GeNiO5Tl2 in P-1 / r2SCAN+U / mean atomic volume: 14.3 Å^3/atom
AlO4P-20 / r2SCAN+rVV10 / mean atomic volume: 19.0 Å^3/atom; vs experimental value: volume = 20.62 Å³/atom (295 K, diffraction)